First-principles data

At the r2SCAN level, MoNb₃W₄ (Cm, No. 8) (ε_biax = +1.5% in the (001) plane) shows a maximum distance from W to its first-shell neighbors of 2.827 Å and a lattice strain perpendicular to the (001) planes of -1.406 %.

According to r2SCAN, Au₂Si₂Y (I4/mmm, No. 139) has a lowest ω_opt(Γ) (< 0 if imaginary) of 47.42 cm-1.

According to PBEsol, Ge₂Ni₃PtSi₂ (Amm2, No. 38) has an elastic Debye temperature θD of 361.3 K.

According to PBEsol, Cu₂GaInTi₂ (P6̄m2, No. 187) (remark: without LO-TO splitting) has an ω_max(Γ) of 268 cm-1.

At the HISS level, CuGaV₄ (Cmmm, No. 65) shows a cell volume per atom of 13.2 Å^3/atom.

According to HSE12s, AlMnSi (I4/mmm, No. 139) (in the unit cell of MnGaSi) has a calculated band gap of 0.00 eV.

At the PBEsol level, OS₂Y₂ (Ibam, No. 72) shows a CBM effective mass of 0.38 m₀.

At the PET-OMAD-S (machine-learned potential) level, InO₄P (I4₁/amd, No. 141) shows a cell volume per atom of 11.1 Å^3/atom. When InO4P (Cmcm) is measured, the volume is 11.75 Å³/atom (diffraction).